DFT results

| Formula | Space group | Case | Method | Result | measured |
|---|---|---|---|---|---|
| tetragonal GeSe2 | I-42d, No. 122 | - | r²SCAN | average volume per atom 28 Å3/atom | - |
| CdZnTe2 | I-42d | - | r2SCAN+rVV10 with independent particles and HSE06's gap | polarization-dependent absorption edge shift 0.02 eV; ion-clamped dielectric constant within the independent-particle approximation (IPA) 7.36; optical absorption coefficient α at 589 nm 2.73 per μm | - |
| hexagonal CaAl2O4 | - | temperature: 600 | r²SCAN | κL along the highest-κ direction at 600 K (r2SCAN, BTE) 1.91 W/m·K; κL (avg., isotopically pure, 600 K, r2SCAN-BTE) 1.88 W/m·K; four-phonon contribution to the total scattering rate of heat-carrying phonons at 600 K (BTE, r2SCAN) 22.5 %; phonon mean-free-path at a normalised accumulated thermal conductivity of 0.5 at 600 K (Peierls–Boltzmann equation, r²SCAN) 4.1 nm; a-axis lattice thermal conductivity at 600 K (r2SCAN, phonon BTE) 1.85 W/m·K; lattice thermal cond. κ_latt ∥ b (T = 600 K, r2SCAN, Boltzmann eq.) 1.85 W/m·K | - |
| tetragonal RbAg2AsS4 | I-42m, No. 121 | - | HSE | theoretical Eg^dir 2.09 eV | - |
| hexagonal Sc2O2S (21-30) surface | P63/mmc, No. 194 | - | r²SCAN | surface energy 1.1 J m-2 | - |
| trigonal Sc4In2O9 | P-3c1, No. 165 | - | r2SCAN+rVV10 | κL along the highest-κ direction at 300 K (r2SCAN, BTE) 10.70 W/m·K | - |
| tetragonal KAgZnTe2 | I-4m2, No. 119 | - | HSE | highest Γ-point phonon frequency without LO–TO splitting (HSE06) 160 cm^-1; IR intensity of the strongest mode (HSE06) 412 km/mol per formula unit; total IR intensity per unit volume (HSE06) 4.41 km/mol per Å³; relative contribution of the most intense peak to the total infrared intensity at the HSE06 level 62 %; position of the strongest IR peak (HSE06) 95 cm^-1 | - |
| Sr2GdRuO6 | P21/c | - | r²SCAN | crystal density 6.32 g/cc; energy above the convex hull of competing phases -15 meV per atom; atomisation energy per atom 5.78 eV/atom | - |
| wolframite InTaO4 | P2/c, No. 13 | temperature: 300, mass of: Ta, mass: 92.9 | Boltzmann equation in r2SCAN, with Ta's mass set to 92.9 | relative coherence contribution to the lattice thermal conductivity at 300 K (BTE, r2SCAN, one element's mass changed) 2.85 %; four-phonon contribution to the total scattering rate of heat-carrying phonons at 300 K with one element's mass modified (BTE, r2SCAN) 3.7 %; Λ50 at 300 K (phonon BTE, r2SCAN, mass of one element changed) 50.8 nm; a-axis lattice thermal conductivity κ_lat at 300 K with mass substitution on one element (r2SCAN, phonon BTE) 12.57 W/m·K; κl,b (300 K, BTE, r2SCAN, mass substitution on one element) 9.09 W/m·K; κph ∥ c (300 K, phonon BTE, DFT-r2SCAN, modified mass for one element) 15.05 W/m·K | - |
| MgZrN2 | P3m1 | (10-12) surface | r²SCAN | surface energy 1.5 J m-2 | - |
| tetragonal Al2GeS (001) surface | I-42d, No. 122 | - | r2SCAN+rVV10 | surface energy 1.1 J m-2 | - |
| La2SbI2 | P-3m1 | - | rev-vdW-DF2 | formation energy -1.4 eV/atom | - |
| orthorhombic YCoSi2 | Cmcm, No. 63 | - | r²SCAN | net magnetic moment μ 0.0 μB per atom | - |
| hexagonal RbAlF4 | P-62m, No. 189 | - | r2SCAN+rVV10 | theoretical band gap 8.1 eV | - |
| chalcopyrite CuInSe2 (110) surface | I-42d, No. 122 | - | r2SCAN+rVV10 | E_vac − E_VBM 5.1 eV | CuInSe2 (I-42d): ionisation energy 5.65 eV (single crystal, (011) face, photoelectron spectroscopy) |
| rhombohedral ErSc(BO3)2 | R-3, No. 148 | - | r²SCAN | high-frequency dielectric constant ε∞ (r2SCAN) 3.39 | - |
| orthorhombic GdV2O4 | Fddd, No. 70 | - | r2SCAN+U | net magnetic moment μ 0.0 μB per atom | - |
| Tb2TeS2 | Pnma | - | HSE | formation energy -2.1 eV/atom | - |
| orthorhombic MgSnN2 | - | - | derived from AMSET without the carriers' screening of phonons (r2SCAN's bands fitted to HSE06's, with spin-orbit coupling), and from the phonons' Boltzmann equation (r2SCAN) | peak n-type ZT at 300 K with the calculated lattice thermal conductivity 0.0027 | - |
| Ni2MnGa | I4/mmm | - | r2SCAN+DMFT at 600 K with a fixed double counting | daylight transmittance of a 10 nm film of the metal from dynamical mean-field theory 23 %; paramagnetic gap from the DMFT optics calculation 0.0 eV; DMFT optical conductivity integrated up to 0.5 eV, normalized to the band-structure value 90 %; optical absorption coefficient α at λ = 5000 nm (DMFT) 29.5 per μm; reflectivity at 5000 nm (DMFT) 85 %; DMFT solar absorptance of a flat surface 38.3 % | Ni2MnGa (phase not stated): band gap 0 eV (metallic, no gap) |
| CaGaON | Pca21 | temperature: 300 | HSE | largest principal value of the lattice thermal conductivity tensor at 300 K (HSE06, phonon BTE) 10.64 W/m·K; κL,avg (300 K, isotopically pure, BTE, HSE06) 9.04 W/m·K; Γ_4ph/Γ_total of heat-carrying modes (300 K, BTE, HSE06) 9.4 %; mean free path above which phonons carry half of the heat at 300 K (Boltzmann transport, HSE06) 14.8 nm; κL along a at 300 K (HSE06, BTE) 9.00 W/m·K; BTE-calculated LTC along the b axis at 300 K using HSE06 7.15 W/m·K | - |
| orthorhombic Sr3Ag4Ga4 (001) surface | Immm, No. 71 | - | r²SCAN | surface energy 0.8 J m-2 | - |
| CuInSnS4 thiospinel | Imma, No. 74 | - | fully quasi-harmonic phonons in HSE06 (with r2SCAN's k-mesh correction) | directionally averaged coefficient of linear thermal expansion at 300 K from HSE06 within the full quasiharmonic approximation 15.0 ppm/K | - |
| cubic SrPt2 | Fd-3m, No. 227 | - | r2SCAN, from the optical spectrum | Drude plasma energy ħω_p 4.47 eV | - |